Calculated properties

[HISS] orthorhombic ordered Cd0.5Hg0.5S0.5Se0.5 in No. 31: calculated largest Eg near the Fermi energy = 1.283 eV, calculated energy of the lowest unoccupied state relative to the highest occupied state = 1.283 eV
[HSE06] orthorhombic SrScCuSeTe2 in No. 63: calculated largest Eg near the Fermi energy = 0.933 eV, calculated energy of the lowest unoccupied state relative to the highest occupied state = 0.933 eV
[RS-DDH] tetragonal SrGeN2 in No. 122: calculated largest Eg near the Fermi energy = 4.049 eV, calculated energy of the lowest unoccupied state relative to the highest occupied state = 4.049 eV
[PBEsol] orthorhombic SrCu2GeSe4 in No. 40, In at the Ge position, 16.7% In doping: calculated largest Eg near the Fermi energy = 0.647 eV, calculated energy of the lowest unoccupied state relative to the highest occupied state = 0.000 eV
[HSE06] monoclinic SrCuNiF6 in No. 5 (remark: doubtful): calculated largest Eg near the Fermi energy = 4.396 eV
[HSE06] Na2Ca2C3O9 in Amm2, B substituting for C (site 1 of 2), 1 in 6: calculated largest Eg near the Fermi energy = 4.601 eV, calculated energy of the lowest unoccupied state relative to the highest occupied state = 1.858 eV, total spin moment per cell = 1 Bohr magnetons, maximum atom-resolved spin moment = 0.352 Bohr magnetons; vs expt.: undoped Na2Ca2C3O9 (Amm2): optical gap 6.05 eV (powder, UV cutoff edge in diffuse reflectance)
[HISS] monoclinic NaBiHf2O6 in No. 12: calculated largest Eg near the Fermi energy = 4.754 eV, calculated energy of the lowest unoccupied state relative to the highest occupied state = 4.754 eV
[LDA] triclinic Ag2Mo2O7: calculated largest Eg near the Fermi energy = 1.456 eV, calculated energy of the lowest unoccupied state relative to the highest occupied state = 1.456 eV; vs expt.: band gap 2.63 eV (diffuse reflectance)
[HSE06] monoclinic Cd2HgTe3 in No. 5: calculated largest Eg near the Fermi energy = 1.277 eV, calculated energy of the lowest unoccupied state relative to the highest occupied state = 1.277 eV
[DD-r2SCANH] tetragonal ordered AlP0.25As0.75 in No. 121, neutral Al-on-As antisite defect (site 2 of 2), 64-atom simulation cell (remark: doubtful): calculated largest Eg near the Fermi energy = 0.623 eV, calculated energy of the lowest unoccupied state relative to the highest occupied state = 0.623 eV
[r2SCAN] hexagonal BaAlBO3F2 in No. 190, Cd at the Al position, substituted fraction x = 1/6: calculated largest Eg near the Fermi energy = 5.681 eV, calculated energy of the lowest unoccupied state relative to the highest occupied state = 0.000 eV; vs expt.: undoped BaAlBO3F2 (P-62c): optical gap 7.52 eV (UV absorption edge)
[HSE06] triclinic Cu2ZrSSeTe in No. 2: calculated largest Eg near the Fermi energy = 0.789 eV, calculated energy of the lowest unoccupied state relative to the highest occupied state = 0.789 eV
[HLE16] orthorhombic ScAg2ZnF7 in No. 44, Cd at the Zn position, substituted fraction x = 1/4: calculated largest Eg near the Fermi energy = 4.923 eV, calculated energy of the lowest unoccupied state relative to the highest occupied state = 4.923 eV
[r2SCANh] orthorhombic ordered Mg0.5Cd0.5O in No. 59, neutral Cd-on-Mg antisite defect, 32-atom simulation cell: calculated largest Eg near the Fermi energy = 1.847 eV, calculated energy of the lowest unoccupied state relative to the highest occupied state = 1.847 eV
[PBEsol] orthorhombic PbVO3Cl in No. 62: calculated largest Eg near the Fermi energy = 2.026 eV, calculated energy of the lowest unoccupied state relative to the highest occupied state = 2.026 eV; vs expt.: band gap 2.25 eV (powder, diffuse reflectance)
[HSEsol+SOC] monoclinic ordered NbAs0.25P0.75 in No. 7, neutral As-on-P antisite defect (site 1 of 3), 32-atom simulation cell: calculated largest Eg near the Fermi energy = 0.245 eV
[HSE06] β-SeO2, Fe at the Se position (site 1 of 2), 12.5% Fe doping (remark: doubtful): calculated largest Eg near the Fermi energy = 1.538 eV
[r2SCANh] orthorhombic BrCl in No. 63, neutral Cl-on-Br antisite defect, 32-atom simulation cell: calculated largest Eg near the Fermi energy = 2.705 eV, calculated energy of the lowest unoccupied state relative to the highest occupied state = 2.705 eV
[HSE06] 2H-SiC in No. 186, O at the C position, substituted fraction x = 1/18: calculated largest Eg near the Fermi energy = 1.369 eV, calculated energy of the lowest unoccupied state relative to the highest occupied state = 0.866 eV; vs expt.: undoped SiC (2H, P63mc): band gap 3.3 eV
[HLE16] cubic YIrZn4 in No. 216: calculated largest Eg near the Fermi energy = 0.432 eV, calculated energy of the lowest unoccupied state relative to the highest occupied state = 0.432 eV
[LC-ωPBE] orthorhombic CuTa2O6 in No. 71, Li at the Cu position (site 2 of 2), substituted fraction x = 1/4 (remark: doubtful): calculated largest Eg near the Fermi energy = 6.611 eV; vs expt.: undoped CuTa2O6 (phase not stated): band gap 2.4 eV (approximate)
[evGW@r2SCAN] stannite Cu2CdSnS4 in I-42m (remark: doubtful): calculated largest Eg near the Fermi energy = 0.231 eV; vs expt.: band gap 1.4 eV (tetragonal)
[r2SCAN0] trigonal Rb2HfF6 in No. 164, Ca at the Rb position, substituted fraction x = 1/6 (remark: doubtful: the moment doesn't fit the electron count, so bands are partly filled on this k-mesh): calculated largest Eg near the Fermi energy = 8.588 eV, calculated energy of the lowest unoccupied state relative to the highest occupied state = 0.000 eV, total spin moment per cell = 0.750 Bohr magnetons, maximum atom-resolved spin moment = 0.162 Bohr magnetons
[HSE06] monoclinic Cd3Zn3S2Se4 in No. 6, Te at the S position (next to 2 Cd and 2 Zn), substituted fraction x = 1/4: calculated largest Eg near the Fermi energy = 1.657 eV, calculated energy of the lowest unoccupied state relative to the highest occupied state = 1.657 eV